Computed values

Formula & Space group & Method & Volume [Å³ per atom] & experiment \\
\hline
Cr2Br3Cl3 & R3 & r2SCAN+U+rVV10 & 24 & - \\
yttrium pyrogermanate (Y$_2$Ge$_2$O$_7$) & C2/m & HSE06 & 14 & Y2Ge2O7 (P43212): volume 13.01 Å³/atom (295 K, diffraction) \\
magnesium arsenide (Mg$_3$As$_2$) & C2/m & r2SCAN+rVV10 & 22 & Mg3As2 (Pn-3m): volume 22.70 Å³/atom (diffraction) \\
KMgH$_2$(BH$_4$) & Cmcm & r2SCAN & 12 & - \\
CsIr$_4$Al$_3$Si & P4/nmm & r2SCAN+rVV10 & 18 & - \\
Ag13CuIn7Ga7O28 & P3 & r2SCANh & 13 & - \\
WCo & P6$_3$/mmc & r2SCAN & 13 & - \\
Sr$_2$GaAl & P6$_3$/mmc & r2SCAN+rVV10 & 35 & - \\
Mg$_7$Ga$_8$SnSe$_{12}$S$_8$ & Pc & HSE06+D3 & 22 & - \\
Ti4MoN5 & I4/mmm & r2SCAN & 10 & - \\
Cs$_3$MoO$_5$ & Ibam & r2SCAN+U & 23 & - \\
Ba$_5$Sr$_2$O$_5$(O$_2$)$_2$ & I4/mmm & r2SCAN & 19 & - \\
NiPtP6 & C2/m & r2SCAN & 16 & - \\
IrOsSbTeSeS & P2$_1$ & r2SCAN+rVV10 & 19 & - \\
PbLu$_4$Bi$_7$Te$_{18}$ & P$\bar{3}$m1 & r2SCAN+rVV10 & 34 & - \\
Ti$_3$Hg$_2$C$_2$ & R$\bar{3}$m & r2SCAN & 14 & - \\